Computed values

At the HSE06 level, NaCuIn<sub>2</sub>Se<sub>4</sub> (C2) shows a median optical transition energy E<sub>med</sub> of 5.353 eV. At the vdW-DF-cx level, Cu2ZnGeTe4 (I-42m) (-0.5% biaxial strain in the (110) plane) shows a V/N of 27 A^3/atom. At the LDA level, CuCrTe<sub>2</sub> (Cm) (remark: not the ground state) shows a total magnetic moment per atom of 0.0 μ_B/atom. According to r2SCAN, ordered Al<sub>2</sub>In<sub>0.5</sub>Ga<sub>0.5</sub>N (P-6m2) has a D(E) averaged from about 0.2 eV below to about 0.2 eV above E<sub>F</sub> of 0.169 states/eV per atom. According to MACE-MPA-0 (machine-learned potential), MoPt<sub>2</sub>Co (Cmcm) has a ΔH<sub>f</sub> of -0.2 eV atom⁻¹. According to SCAN0, CsKGe2P2 (P3m1) has a computed lowest direct band-gap energy E<sub>dir</sub> of 1.941 eV and a median optical transition energy E<sub>med</sub> of 5.270 eV. At the WC level, Cd<sub>2</sub>Al<sub>3</sub> (P-3m1) (remark: doubtful: it includes the strain energy of another functional's geometry) shows a ΔH<sub>f</sub> of 0.3 eV atom⁻¹. At the PBEsol level, Au<sub>5</sub>Cd<sub>4</sub> (I4/mmm) shows a V/N of 18 A^3/atom. According to LDA, AsAlNSb (P3m1) has a V/N of 20 A^3/atom. According to HSE06+D3, AuS<sub>2</sub>Cl (C222<sub>1</sub>) (uniaxially strained by +1% along [100]) has a computed lowest direct band-gap energy E<sub>dir</sub> of 1.895 eV, a median optical transition energy E<sub>med</sub> of 3.223 eV, a strain energy per atom of 0.779 meV per atom and a uniaxial stress (tension positive) of 1.037 GPa. According to PBEsol, VReFe<sub>4</sub> (F-43m) (remark: without LO-TO splitting) has a maximum zone-center phonon frequency (no LO-TO splitting) of 393 cm^-1. At the HSE06 level, ordered Mg<sub>0.25</sub>Cd<sub>0.75</sub>Se (C2/m) (uniaxial ε_[100] = +3%, ε<sub>⊥</sub> = 0) shows a computed bandgap energy of 0.6 eV. At the rev-vdW-DF2 level, Sn2ZrS3Te3 (P3m1) (+0.8% uniaxial strain along [11-20]) shows a V/N of 27 A^3/atom. According to PBEsol, Al2SbBi (P-4m2) has a Hill shear modulus of 25.80 GPa, a Young's modulus E in the Hill approximation of 65.73 GPa, an elastic tensor component C<sub>11</sub> of 88.00 GPa, an elastic tensor component C<sub>12</sub> of 20.77 GPa and an elastic tensor component C<sub>13</sub> of 36.56 GPa. According to SevenNet-l3i5 (machine-learned potential), YScAl<sub>2</sub>N<sub>4</sub> (R3m) has a B<sub>0</sub> of 193 GPa. According to r2SCAN+D4, Ca<sub>2</sub>AuP (R3m) has a ΔH<sub>f</sub> of -1.0 eV atom⁻¹. At the BKS (force field) level, beta-quartz silica (uniaxially strained by +1.6% along [0001]) shows a V/N of 14 A^3/atom. Measurements on unstrained SiO2 (P6222) find a volume of 13.23 Å³/atom (diffraction). At the rev-vdW-DF2 level, diphosphorus trisulfide (P<sub>2</sub>S<sub>3</sub>) (P2<sub>1</sub>/c) (with the lattice vectors of As<sub>2</sub>S<sub>3</sub>) shows an electron effective mass m* of 1.03 m₀. According to r2SCAN+D3(BJ), C<sub>8</sub>H<sub>18</sub>N<sub>2</sub>S<sub>4</sub> (C2/m) has an orientationally averaged effective hole mass (harmonic average) of 2.664 m₀. According to HSE06, BaLaNO (R3m) (ε<sub>biax</sub> = -0.8% in the (0001) plane) has a computed lowest direct band-gap energy E<sub>dir</sub> of 1.875 eV and an orientationally averaged effective hole mass (harmonic average) of 1.048 m₀. According to HSE06+D3, ZrPtS<sub>4</sub> (P2/c) has a computed bandgap energy of 1.9 eV. At the LDA level, CuFeBi (P4/nmm) (-0.8% uniaxial strain along [001]) (remark: doubtful) shows a spin-orbit-induced magnetic anisotropy energy (positive for an easy axis) of -0.431 meV per atom and a uniaxial magnetocrystalline anisotropy constant K<sub>u</sub> (positive for easy axis) of -4.291 MJ/m³. According to SevenNet-l3i5 (machine-learned potential), K<sub>2</sub>MoBr<sub>5</sub>I (I4mm) (remark: without LO-TO splitting) has a maximum zone-center phonon frequency (no LO-TO splitting) of 220 cm^-1. According to PBEsol, AlTa<sub>2</sub>W<sub>8</sub> (C2/m) has a minimum optical phonon frequency ω<sub>min</sub> at the Γ point (imaginary modes negative) of 88.84 cm^-1.